Cs2BaNb2O7 (C2/m) | r²SCAN | ΔEf: -2.83 eV per atom
InNi4Tb(100) surface (F-43m) | RPBE | RPBE E_ads(CO, molecular): -1.64 eV
Zn2P2S6 (C2/m) | HSE06 | calculated electronic band gap: 3.19 eV; vs experiment: band gap = 3.5 eV
BiGa2AlB4O12 (C2) | r²SCAN | volume: 9.6 Å³/atom
VRhAs (P-62m) | r²SCAN | maximum on-site magnetic moment: 2.00 μ_B | Js: 0.00 T | Fermi-level spin polarization magnitude: 0.0 % | energy change from FM to the most stable non-FM ordering: -124 meV per magnetic atom
Zn2OF2 (P-3m1) | r2SCAN+rVV10 | D_calc: 5.73 g cm⁻³ | energy above the lowest-energy combination of other phases: 95 meV atom⁻¹ | cohesive energy Ec: 3.74 eV per atom
Be3BaO4 (R3) | r²SCAN | D_calc: 4.33 g cm⁻³ | cohesive energy Ec: 5.96 eV per atom
AlLaSrO4 (Cmcm) | r²SCAN | D_calc: 5.94 g cm⁻³ | cohesive energy Ec: 6.40 eV per atom; vs experiment: AlLaSrO4 (tetragonal, I4/mmm): density = 5.93 g/cm³
CuV2O6 (P-1), neutral O vacancy | r2SCAN+U | ΔM_tot per vacancy: 0.00 μ_B
Ca2SrSb2 (P-3m1) | r²SCAN | ΔEf: -1.26 eV per atom
WS2 doped to 10^19.9 cm⁻³ with niobium and grown at 900 °C with the anion chemical potential a fraction 0 of the way from the anion-poor to the anion-rich limit | VASP (PBEsol with hybrid band edges) | log10 p (cm^-3): 18.79 | acceptor level measured from the valence-band edge: 0.186 eV | log₁₀ solid solubility (cm⁻³): 19.92 | thermodynamic supersaturation: -0.00763 eV
Al6Sr (P42/mnm) | r²SCAN | volume: 20.3 Å³/atom